DFT results

With DFT (LDA), we obtain for a sheet of Sb2Se3 [Pnma] (3 layers) a VBM depth below vacuum of 5.21 eV. Experimentally, Sb2Se3 (orthorhombic, Pbnm setting, Pnma) has an ionisation energy of 5.13 eV ((100) face, XPS valence band edge and secondary electron cut-off).
With BLYP, we obtain for the (10-10) AlZrN2 surface [P-3m1] (7.8 Å film) (remark: doubtful: it includes the strain energy of another functional's geometry) a surface energy σ of 1.39 J m⁻².
With PBE+D3(BJ), we obtain for a 2D slab of SbBr3 [C2/m] (1 layer) an EA of 4.20 eV.
With rVV10, we obtain for a 2D slab of orthorhombic SnSe [Pnma] (3 layers) a VBM depth below vacuum of 4.57 eV. Experimentally, SnSe (orthorhombic (GeS-type, Pnma)) has an ionisation energy of 4.92 eV ((100) face, XPS secondary cut-off).
With PET-OMat-S (machine-learned potential), we obtain for the (110) chalcopyrite CdGeP2 surface (8.1 Å film) a surface energy σ of 0.59 J m⁻².
Calculations on the (100) surface of Li3PSe4 [I-42m] (6.0 Å film) with DFT (PBE) yield an EA of 3.31 eV.
With hybrid DFT (HSE06), we obtain for the (11-20) In3As2Sb surface [P3m1] (8.8 Å film) a VBM depth below vacuum of 5.17 eV.
With vdW-DF-cx, we obtain for the (11-20) PtNi surface [P-6m2] (8.2 Å film) a density of states within about 0.2 eV of the Fermi energy of 1.696 states/eV per atom, a spin polarization P close to the Fermi level of -61.15 % and a largest atomic spin magnetic moment of 0.874 Bohr magnetons.
Calculations on the (0001) ilmenite TiNiO3 surface (9.2 Å film) with rigid-ion Morse (force field) yield a surface energy σ of 1.72 J m⁻².
With SevenNet-0 (machine-learned potential), we obtain for In2Ba3Sb4 [C2/m] a Voigt–Reuss–Hill shear modulus of 7.60 GPa, an E_Hill of 20.51 GPa and a Γ-point frequency of the computational cell's topmost phonon branch of 109.3 1/cm.
With DFT (r2SCAN), we obtain for Ti2CN [P4/mmm] a density of states within about 0.2 eV of the Fermi energy of 0.296 states/eV per atom and an average electron speed at the Fermi level of 6.387 10⁵ m/s.
With DFT (r2SCAN), we obtain for neutral copper on the chromium site (Cu_Cr) in CrCuS2 [R3m] (28-atom cell) a total spin moment per cell of 16.04 Bohr magnetons and a largest atomic spin magnetic moment of 3.020 Bohr magnetons.